Calculated properties

We ran r2SCAN on a substitutional vanadium impurity at the Sn site in Ruddlesden–Popper Sn₂Ba₃O₇ (substituted fraction x = 1/4) and found that its substitutional energy is -2.30 eV. When S_O (site 1 of 7) in Fe₂PbP₄O₁₄ (P1̄, No. 2) (substituted fraction x = 1/28) is calculated with mBEEF (remark: not the ground state), the total spin moment m_s of the cell is 20 μB and the highest spin magnetic moment among all atomic sites is 4.246 μB. We ran r2SCAN+SOC on Ti_Al× in LaTiAlGe₂ (lanthanum titanium aluminum germanide) (I4̄m2, No. 119) (25-atom host supercell, chemical potentials taken from the elemental phases) (remark: doubtful: it includes the strain energy of another functional's geometry) and found that its defect formation energy is -0.49 eV. We ran PBEsol on intermetallic Mn₄Fe₃CoAl₄ (I4mm, No. 107) and found that its net magnetic moment μ is 0.59 μB/atom. When Al₅P₄Sb (100) (I4̄, No. 82) (8.8 Å thick) is calculated with rev-vdW-DF2, the electron affinity χ is 4.60 eV. We ran PET-OMat-S+D3(BJ) (machine-learned potential) on Cu_Sn× in a sheet of Cu₂SnBr₆ (copper tin bromide) (36-atom host supercell, chemical potentials taken from the elemental phases) and found that its defect formation energy is 2.23 eV. When L12 Fe₃Ge is calculated with optB86b-vdW, the density of states N(E) averaged over approximately E_F ± 0.4 eV is 0.957 states/eV per atom and the highest spin magnetic moment among all atomic sites is 2.187 μB. When it is measured, the ordered moment is 2.2 μB (for Fe, magnetization and Mossbauer spectroscopy). We ran HSE06 on the (311) surface of W (Pm-3n) (5.9 Å film) and found that its vacuum work function is 4.46 eV. Experiment gives W (bcc, Im-3m) a work function of 4.5 eV (single crystal, (311) face, probe-hole field emission microscopy). When Ag_Na in RbNaS (rubidium sodium sulfide) (P4/nmm, No. 129) (substituted fraction x = 1/8) is calculated with DD-PBE0, the computed maximum gap around the Fermi energy is 3.889 eV and the computed ε(lowest unoccupied) − ε(highest occupied) is 3.889 eV. When Br_I (next to 1 In, 3 K and 2 Na) in K₂NaInI₄ (potassium sodium indium iodide) (P2/m, No. 10) (doped with 12.5% bromine) is calculated with HSE06, the length of lattice vector a is 8.438 Å, the b-axis lattice constant is 4.905 Å, the c-axis length is 8.527 Å, the mean distance between the dopant and its 6 nearest neighbours is 3.371 Å and the volume change per atom is -1.988 %. We ran HSE06 on Cl_As in 2H-GaAs (substituted fraction x = 1/24) and found that its computed maximum gap around the Fermi energy is 1.133 eV and its computed ε(lowest unoccupied) − ε(highest occupied) is 0.000 eV. Experimentally, undoped GaAs (F-43m) has a band gap of 1.43 eV (bulk). We ran PBEsol+D3 on Sr substituting for K (9-fold site) in K2HZnSbS4 (P-1) (1 in 8) (remark: doubtful: it includes the strain energy of another functional's geometry) and found that its substitutional energy is -0.75 eV. When V_Au× (8-fold site) in intermetallic BaAu₄In₆ (P6̄m2, No. 187) (33-atom host supercell, chemical potentials taken from the elemental phases) is calculated with PBEsol (remark: doubtful), the defect formation energy is 0.96 eV. We ran r2SCAN on Sn₃Ge₈Si (P3m1, No. 156) and found that its length of lattice vector a is 4.149 Å and its c-axis length is 20.55 Å. When I_Se (next to 3 Cr and 1 Cu) in CuCr₄AlSe₈ (copper chromium aluminum selenide) (F4̄3m, No. 216) (doped with 12.5% iodine) is calculated with LDA (remark: doubtful: the moment doesn't fit the electron count, so bands are partly filled on this k-mesh), the computed ε(lowest unoccupied) − ε(highest occupied) is 0.000 eV. When the (11-20) surface of Mn2SnF6 (P-31m) (11.1 Å film) is calculated with HSE06, the highest spin magnetic moment among all atomic sites is 4.422 μB.